DFT results

crystal  symmetry  case  theory  remark  result  measured
HgSe7Zn6  R3m  -  PBEsol  -  elastic constant C13 39.33 GPa; elastic constant C33 114.5 GPa; elastic constant C44 22.46 GPa; Poisson's ratio (Hill average) 0.319; longitudinal speed of sound in a polycrystal 4.058 km/s; transverse speed of sound in a polycrystal 2.093 km/s  -
theta-Al2O3  -  +2.4% [100] uniaxial strain  r2SCAN  -  volume 9 Å³ per atom  unstrained Al2O3 (C2/m): volume = 9.37 Å³/atom (diffraction)
Ge2Ni  C2/m  -  PBEsol  -  mean distance from the Ni site to its 11 nearest neighbours 2.714 Å  -
CdPb4S4Se  R3m  -  mTASK  -  hole mass (harmonic mean over directions) 0.266 m_e  -
Ge2Hf2NiPt  R3m  -  MACE-MPA-0 (machine-learned potential)  -  shear modulus (Hill average) 61.42 GPa; Young's modulus (Hill average) 163.4 GPa; elastic constant C11 245.3 GPa; elastic constant C12 121.2 GPa; elastic constant C13 109.8 GPa; elastic constant C33 268.8 GPa  -
KLuS2  P63/mmc  -  PBEsol  -  hole mass (harmonic mean over directions) 0.571 m_e; shear modulus (Hill average) 31.55 GPa; Young's modulus (Hill average) 77.84 GPa; elastic constant C11 97.25 GPa; elastic constant C12 29.23 GPa  -
Pt3Ta  Fm-3m  -  EAM (force field)  without LO-TO splitting  highest zone-center phonon frequency 128 cm⁻¹  -
Cd3Mg2Te5  R3m  -  r2SCAN  -  lattice constant a 4.613 Å; lattice constant c 56.40 Å; density 4.908 g/cm³; mean distance to the nearest neighbour 2.817 Å; shortest distance from Te to its first shell of neighbours 2.795 Å; longest distance from Te to its first shell of neighbours 2.844 Å  -
In2Al4As3P3  P3m1  +0.75% biaxial strain in the (0001) plane  HSE06  -  strain normal to the (0001) plane -0.322 %  -
As4Ga7P2Sb  R3m  -  PET-OMAD-S (machine-learned potential)  -  shear modulus (Hill average) 36.38 GPa; Young's modulus (Hill average) 91.90 GPa; elastic constant C11 119.1 GPa; elastic constant C12 40.11 GPa; elastic constant C13 33.31 GPa; elastic constant C33 130.2 GPa  -
Co9Ga2Zn  P4/mmm  -  PBEsol  -  net magnetic moment 1.0 μB per atom  -
UV2  Fd-3m  +1.5% [001] uniaxial strain  N12  -  volume 16 Å³ per atom  -
Mo5Ge3  I4/mcm  -0.75% uniaxial strain along [001]  r2SCAN  -  mean transverse strain 0.187 %  -
PuSn  Fm-3m  -  PBEsol  not the ground state  density 10.27 g/cm³; mean distance to the nearest neighbour 3.084 Å; lattice constant a 6.168 Å; mean distance from the Sn site to its 6 nearest neighbours 3.084 Å  -
AlCLi  P63/mmc  -  GW (G₀W₀@PBE)  -  calculated band gap 2.5 eV  -
FePdPt4Sb  P4/mmm  -  SevenNet-0 (machine-learned potential)  -  shear modulus (Hill average) 50.82 GPa; Young's modulus (Hill average) 138.3 GPa; elastic constant C11 224.4 GPa; elastic constant C12 160.7 GPa; elastic constant C13 138.9 GPa; elastic constant C33 183.1 GPa  -
Mg4SeTe4Zn  Imm2  -  MS1  doubtful: it includes the strain energy of another functional's geometry  formation energy -0.9 eV per atom  -
Al8As3PSb4  C2  -  r2SCAN  -  calculated band gap 1.5 eV  -
Hf3PtS7Se  P3m1  -  r²SCAN+D3(BJ)  -  elastic constant C13 11.81 GPa; elastic constant C33 37.31 GPa; elastic constant C44 12.35 GPa; Poisson's ratio (Hill average) 0.219  -
S2Si  C2/m  -  B3LYP  -  calculated band gap 2.2 eV  -
AuO6ScSr2  Fm-3m  -  PBEsol  doubtful  hole mass (harmonic mean over directions) 2.120 m_e  -
F6HfInNa  P312  (10-10) in-plane biaxial strain of +1%  HSE06  doubtful  hole mass (harmonic mean over directions) 2.018 m_e  -
O12Sc6W  R-3  (0001) in-plane biaxial strain of +1.2%  DSH  -  calculated band gap 5.5 eV  -
CuInSn  P4mm  external pressure of 4 GPa  MACE-MPA-0 (machine-learned potential)  -  volume 20 Å³ per atom  -
Ge4NbRu5  P4/mmm  -  HSE06  -  volume 14 Å³ per atom  -
CaSr4Zn  P4/mmm  (001) in-plane biaxial strain of -1.2%  r²SCAN+SOC  -  volume 44 Å³ per atom  -
Zr6MnAu  Fmmm  -  PBEsol  -  density of states within about 0.4 eV of the Fermi level 1.099 states/eV per atom  -
PtS8Sn2Ti  Cm  external pressure of 2 GPa  r²SCAN+rVV10  -  lattice constant a 22.72 Å; lattice constant b 3.557 Å; lattice constant c 6.199 Å; density 5.070 g/cm³; mean distance to the nearest neighbour 2.440 Å; shortest distance from Pt to its first shell of neighbours 2.389 Å  -
Au2S3SeSiZn  Cm  -  PBEsol  doubtful: it relaxed to a cell whose proportions differ from the given one's by over 8%  formation energy -0.3 eV per atom  -
Zr2Sn2S5Se3  P3m1  at 2 GPa  r²SCAN+D3(BJ)  -  volume 23 Å³ per atom  -
C10H10Cl4N2Pt  C2/m  at 3 GPa  r²SCAN+D3(BJ)  -  mean electron effective mass 2.17 electron masses  -
Co4Ir2MoTa  Cmmm  -0.75% [001] uniaxial strain  PBEsol  -  volume 12 Å³ per atom  -